Computed values

crystal & space group & system & theory & remark & computed band gap [eV] & observed \\
\hline
Ti2SeS3 & P-3m1 & - & r²SCAN+rVV10 & - & 0.00 & - \\
monoclinic Cu$_2$GeS$_3$ & - & - & HSE06 & - & 1.20 & band gap = 1.65 eV (powder, 295 K, quantum-efficiency edge) \\
Gd$_6$FeBi$_2$ intermetallic & P$\bar{6}$2m & - & r²SCAN & - & 0.00 & - \\
PtBr$_2$ (platinum bromide) & R$\bar{3}$m & - & HSE06+D3 & - & 2.63 & - \\
Rb$_2$NaHoF$_6$ (rubidium sodium holmium fluoride) & I4/m & - & HSE06 & 4f levels left out & 8.74 & - \\
CsFeCu$_3$As$_2$ (cesium iron copper arsenide) & P2$_1$/m & - & r²SCAN+rVV10 & - & 0.00 & - \\
SbAsTe$_3$ & R3c & - & HSE06 & - & 1.25 & - \\
As1 Br6 Cs2 Hg1 & Fm$\bar{3}$m & - & r²SCAN+rVV10 & - & 0.00 & - \\
ordered K$_{0.5}$Na$_{0.5}$InTe$_2$ & I$\bar{4}$ & - & HSE06 & - & 2.01 & - \\
Co$_3$CrO$_8$H$_4$ & Pm & - & HSE06 & - & 3.17 & - \\
Hf$_3$Ni$_3$Pb$_2$Bi intermetallic & Imm2 & - & r²SCAN & - & 0.00 & - \\
MgPb$_2$TeO$_6$ & R3 & - & r²SCANh & - & 4.10 & - \\
Gd$_2$Rh$_3$Si$_5$ (gadolinium rhodium silicide) & Ibam & - & r²SCAN & - & 0.00 & - \\
Ba$_2$MgCl$_6$ (barium magnesium chloride) & Fm$\bar{3}$m & - & r²SCAN0 & - & 6.60 & - \\
Ba$_3$VO$_6$B & P2$_1$ & - & r²SCAN+U & - & 1.34 & - \\
AgSbP2Se6 & P-31c & - & HSE06 & - & 1.80 & - \\
SrRhSn intermetallic & P4/nmm & - & r²SCAN & - & 0.00 & - \\
TlYZrS$_6$ (thallium yttrium zirconium sulfide) & Pmmm & - & r²SCAN+rVV10 & - & 0.56 & - \\
LuCu$_5$S$_4$ (lutetium copper sulfide) & P2$_1$/m & - & HSE06 & - & 1.05 & - \\
Gd2Ni5Cu8Al4 & C2/m & - & r²SCAN & - & 0.00 & - \\
Cs$_2$MnS$_2$ (cesium manganese sulfide) & Ibam & - & r²SCAN & - & 2.66 & - \\
K2VO(O2)2F & Pnma & start: HSE06 & GW (G0W0@HSE06) & - & 6.57 & - \\
Th$_2$Ta$_3$O$_{11}$ (thorium tantalum oxide) & Cm & - & r²SCAN & - & 0.08 & - \\
LiPO$_2$F$_2$ & Cmcm & - & r²SCAN+rVV10 & - & 6.56 & - \\